DFT results

Rb2PO3F (space group Pnma); HSE06+D3; calculated band gap 6.38 eV
Lu2MoO6 (lutetium molybdenum oxide) (space group C2/c); r2SCAN meta-GGA; lattice thermal conductivity along a at 300 K by the Boltzmann equation in r2SCAN 2.46 W/(m K); lattice thermal conductivity along b at 300 K by the Boltzmann equation in r2SCAN 2.22 W/(m K); lattice thermal conductivity along c at 300 K by the Boltzmann equation in r2SCAN 3.11 W/(m K); free path beyond which half of the heat is carried at 300 K by the Boltzmann equation in r2SCAN 22.3 nm; mean lattice thermal conductivity with one isotope of each element at 300 K by the Boltzmann equation in r2SCAN 2.65 W/(m K); share of the heat-carrying phonons' scattering that is by four-phonon collisions at 300 K by the Boltzmann equation in r2SCAN 5.8 %
ZnCrO4 (space group Cmcm); ensemble Monte Carlo (on r²SCAN's valleys corrected by HSE06); drift velocity of electrons at 300 kV/cm 0.27 10⁷ cm/s
La2SnO (space group Cmcm); HSE06 hybrid DFT; magnetic moment 0.00 μB per atom
Pb2Ti3O8 (lead titanium oxide) (space group P2_1/m); r²SCANh; calculated band gap 3.63 eV
CaPbTe2 (calcium lead telluride) (space group R-3m); HSE06 hybrid DFT; calculated least direct gap 2.03 eV
Al4C2SeS (space group P3m1); HSE06 hybrid DFT; calculated least direct gap 3.99 eV
ThNiAg intermetallic (space group Cmcm); r2SCAN meta-GGA; density 10.83 g/cm³; energy above competing phases -26 meV/atom; cohesive energy 4.82 eV/atom; states at Fermi level 0.58 per eV per atom
CuSbS3(0001) surface (space group R-3); r²SCAN+D4; surface energy 0.16 J/m²
CsLiZnTe2 (cesium lithium zinc telluride) (space group I-4m2); r2SCAN meta-GGA; electronic permittivity by r2SCAN 5.51
Sr2NiSi (space group R3m); r2SCAN meta-GGA (remark: the magnetic order is undecided); magnetic moment 0.04 μB per atom
YMoN3 (yttrium molybdenum nitride) (space group C2/c); r2SCAN meta-GGA; formation energy -1.12 eV per atom
La2Pt4Cu3 intermetallic (space group Cmce); r2SCAN meta-GGA; shear modulus 37 GPa; Young's modulus 102 GPa
D022 Ga3Hf; r2SCAN meta-GGA; formation energy -0.41 eV per atom; vs experiment: formation enthalpy = -169.6 kJ/mol, or -0.4394 eV/atom (298 K, direct synthesis calorimetry)
ordered Mg0.5Zn0.5S (space group Pna2_1), temperature: 300; HSE06 hybrid DFT; lattice thermal conductivity along c at 300 K by the Boltzmann equation in HSE06 13.65 W/(m K)
SrLaMnNbO6 (space group P21); r2SCAN meta-GGA; bulk modulus 145 GPa